First-principles data

At the HSE06@PBE level, zinc blende SiGe (+1.6% biaxial strain in the (001) plane) shows a calculated direct gap Eg,dir of 2.122 eV.

According to DFT-PBEsol, Ge3Sn [P-4m2] (remark: doubtful) has a density of states within about 0.2 eV of the Fermi energy of 0.055 states/eV per atom.

According to HSEsol, BiVSe4 [Cmcm, orthorhombic] has a calculated VBM–CBM gap of 0.4 eV.

At the MACE-MPA-0 (machine-learned potential) level, GaVS4 [Cmmm, orthorhombic] shows an average volume per atom of 19 Å^3/atom.

At the MACE-MPA-0+D3(BJ) (machine-learned potential) level, tetragonal BaTiO3 [P4mm] (+3% biaxial strain in the (110) plane) shows an average volume per atom of 14 Å^3/atom. In experiments on unstrained BaTiO3 (P4mm), the volume is 12.86 Å³/atom (diffraction).

At the DFT-PBEsol level, NbMoN2 [P-6m2, hexagonal] shows a density of states within about 0.2 eV of the Fermi energy of 0.456 states/eV per atom and a mean Fermi velocity ⟨vF⟩ of 4.785 10⁵ m/s.

According to DFT-PBE, NaEuCd2 [P4/mmm, tetragonal] has a net spin moment of 1.8 μB per atom.

At the DFT-r2SCAN level, an isolated sheet of Cd2SSe (remark: doubtful) shows a CBM depth below vacuum of 4.4 eV.

According to MS2, SnSiO4 [P321, trigonal] (on the lattice of GeSiO4) has a calculated VBM–CBM gap of 2.7 eV.

At the DFT-PBEsol level, a sheet of CuNiO4 (+3% biaxial strain in its plane) shows a net spin moment of 0.1 μB per atom.

According to SCAN, Rb2AuInI6 [Fm-3m, cubic] has a density of states within about 0.2 eV of the Fermi energy of 0.218 states/eV per atom.

At the DFT (LDA) level, an isolated sheet of In2TeSe (+1% uniaxial strain in its plane, at right angles to a shortest lattice vector) shows a strain energy of 0.505 meV atom⁻¹ and an in-plane uniaxial stress (+ tensile, − compressive) of 0.486 N/m.

At the DFT-r2SCAN level, LiBrF [I4/mmm, tetragonal] (remark: doubtful: it includes the strain energy of another functional's geometry) shows a formation energy of -1.8 eV per atom.

At the DFT-HSE06 level, rutile GeO2 [P42/mnm, tetragonal] (-0.5% biaxial strain in the (001) plane) shows a calculated VBM–CBM gap of 3.2 eV. In experiments on unstrained GeO2 (rutile, P42/mnm), the band gap is 4.68 eV.

According to DFT-PBEsol, MgNiFe4O8 [F-43m] has a formation energy of -1.4 eV per atom.

According to TASK, wurtzite GaP (+1.5% uniaxial strain along [1-100]) (remark: doubtful) has an effective mass of electrons of 0.32 m_e. Experiment gives GaP (F-43m) an electron mass of 0.334 m_e (n-type, cyclotron mass, B along [110], pulsed-field cyclotron resonance).

According to PET-OMAD-S (machine-learned potential), NiGaZn2 [P4/mmm, tetragonal] (+0.5% biaxial strain in the (001) plane) has an average volume per atom of 14 Å^3/atom.

According to DFT-PBEsol, akimotoite (MgSiO3) [R-3] (+1.5% biaxial strain in the (0001) plane) has an a of 4.819 Å, a lattice parameter c of 13.49 Å, a density of 3.687 g/cm³, an average nearest-neighbor distance ⟨dNN⟩ of 1.834 Å, a minimum distance from Mg to its nearest neighbors of 2.014 Å and a maximum distance from Mg to its first-shell neighbors of 2.189 Å. Experiment gives unstrained MgSiO3 (akimotoite (ilmenite type), R-3) a = 4.736, c = 13.55 Å (298 K). Experiment gives unstrained MgSiO3 (ilmenite, R-3) a density of 3.8 g/cm³ (298 K).

According to PET-OMat-S (machine-learned potential), Sc3InN4 [C2/m] (+0.75% uniaxial strain along [001]) has an average volume per atom of 12 Å^3/atom.

According to PET-OMAD-S+D3(BJ) (machine-learned potential), In3GaSe3S [P3m1] (-0.5% biaxial strain in the (0001) plane) has an average volume per atom of 25 Å^3/atom.

At the DFT-PBE level, NbWCN [P3m1] (+1.2% biaxial strain in the (0001) plane) shows a strain perpendicular to the (0001) plane of -0.526 %.

At the DFT (LDA) level, AsCl5 [P21/c, monoclinic] (remark: doubtful: it includes the strain energy of another functional's geometry) shows a formation energy of -0.6 eV per atom.

At the r2SCAN+SOC level, rutile SnO2 (-1% biaxial strain in the (110) plane) shows a strain energy of 4.279 meV atom⁻¹ and a half-trace of the in-plane stress tensor (compression negative) of -5.794 GPa.

At the vdW-DF-C09 level, Si2GeO6 [C2, monoclinic] (remark: doubtful) shows a directional harmonic mean hole mass ⟨1/mh*⟩⁻¹ of 3.613 m_e.

According to DFT-PBEsol, Pb3S2Se [P31m, trigonal] has a density of 6.495 g/cm³, an average nearest-neighbor distance ⟨dNN⟩ of 2.870 Å, an a of 8.669 Å, a lattice parameter c of 6.008 Å and a mean distance between the lead site and the 4 closest atoms of 2.912 Å.

According to DFT-r2SCAN, wurtzite SiC (started as wurtzite) has a density of 3.223 g/cm³, an average nearest-neighbor distance ⟨dNN⟩ of 1.883 Å, an a of 3.075 Å, a lattice parameter c of 5.047 Å and a shortest interatomic distance involving Si of 1.883 Å. Experimentally, SiC (P63mc) has a density of 3.2 g/cm³ (2H wurtzite, single crystal, X-ray density, X-ray diffraction) and a = 3.08, c = 5.05 Å (2H (wurtzite)).

At the DFT-PBEsol level, Ti4Ni3P8 [P-4m2] shows a density of states within about 0.4 eV of the Fermi energy of 0.455 states/eV per atom.

At the SevenNet-0 (machine-learned potential) level, MnFePtNi5 [Immm, orthorhombic] shows a formation energy of -0.1 eV per atom.

At the DFT-PBE level, an isolated sheet of Mo2SeS3 (-1.2% uniaxial strain along a shortest lattice vector) shows a calculated direct gap Eg,dir of 1.636 eV.

According to DFT-PBE, Ca2TiMoO6 [Fm-3m, cubic] has an average volume per atom of 12 Å^3/atom.

According to DFT-r2SCAN, BaSrFeBiSe6 [F-43m] (at 1.5 GPa) has a density of states within about 0.2 eV of the Fermi energy of 0.518 states/eV per atom, a spin polarization near EF of 29.02 % and a largest atomic spin magnetic moment of 3.202 μ_B.

According to MACE-MPA-0 (machine-learned potential), PbSiC2 [P3m1, trigonal] has an incompressibility of 159 GPa.